Simulation summary

When TiMo3 (space group P4/mmm) is calculated with DFT-r2SCAN, the bulk resistivity at room temperature is 7.8 μΩ·cm.

We ran DFT-r2SCAN on AlB2-type VB2 (space group P6/mmm) and found that its bulk resistivity at room temperature is 8.1 μΩ·cm. Experiment gives VB2 (P6/mmm) a resistivity of 13 μΩ cm.

When hcp Re is calculated with DFT-PBEsol, the bulk resistivity at room temperature is 12.5 μΩ·cm. As measured, it has a resistivity of 19 μΩ cm (298 K).

We ran DFT-r2SCAN on NbTiMo2 (space group Fm-3m, no. 225) and found that its bulk resistivity at room temperature is 13.8 μΩ·cm.

We ran DFT-PBEsol on AlB2-type NbB2 (remark: doubtful) and found that its bulk resistivity at room temperature is 8.6 μΩ·cm. When it is measured, the resistivity is 32 μΩ cm (AlB2 type, 298 K).

When AlB2-type ZrB2 (space group P6/mmm) is calculated with DFT-r2SCAN, the bulk resistivity at room temperature is 5.2 μΩ·cm. As measured, it has a resistivity of 10 μΩ cm (AlB2-type hexagonal, ceramic, 300 K, four-probe ac resistivity).

When cubic LaH2 (-1% biaxial strain in the (001) plane) is calculated with DFT-r2SCAN, the bulk resistivity at room temperature is 21.2 μΩ·cm. In the lab, unstrained LaH2 (Fm-3m) shows a resistivity of 30 μΩ cm (295 K).

When gamma-VH2 (space group Fm-3m, no. 225) (-0.5% biaxial strain in the (001) plane) is calculated with DFT-PBEsol, the bulk resistivity at room temperature is 11.9 μΩ·cm.